Computed values

## C16H10ZnN4O2 (space group P-1, No. 2), at 3 GPa
PET-OMAD-S+D3(BJ) (machine-learned potential) results
volume: 8.4 Å³ per atom

## MnFe2PtNi2 intermetallic (space group Pmmm, No. 47)
SevenNet-l3i5 (machine-learned potential) results
remark: doubtful: it relaxed to a cell whose proportions differ from the given one's by over 8%
bulk modulus: 220 GPa

## titanium indium telluride Ti2InTe4 (space group P2/m, No. 10)
HISS results
volume: 31.1 Å³ per atom

## cesium barium fluoride Cs2BaF4 (space group I4/mmm, No. 139)
HSE06 results
remark: doubtful: it includes the strain energy of another functional's geometry
formation energy: -3.24 eV per atom

## TiMnCoSn intermetallic (space group F-43m, No. 216)
PBEsol results
density of states within about 0.2 eV of the Fermi level: 0.306 states/eV per atom
mean Fermi velocity: 1.520 10⁵ m/s
shear modulus (Hill average): 104.8 GPa
Young's modulus (Hill average): 267.3 GPa
elastic constant C11: 332.8 GPa
elastic constant C12: 130.7 GPa

## nickel zinc arsenide NiZnAs (space group F-43m, No. 216)
WC results
calculated band gap: 0.00 eV

## C14H14N4O6 (space group P-1, No. 2)
rVV10 results
volume: 8.8 Å³ per atom
experiment: volume = 9.09 Å³/atom (100 K, diffraction)

## WVSTe3 (space group P3m1, No. 156), spins ferromagnetic
r²SCAN+rVV10 results
density of states within about 0.4 eV of the Fermi level: 0.224 states/eV per atom
spin polarisation near the Fermi level: 11.90 %
largest spin moment on one atom: 1.158 μB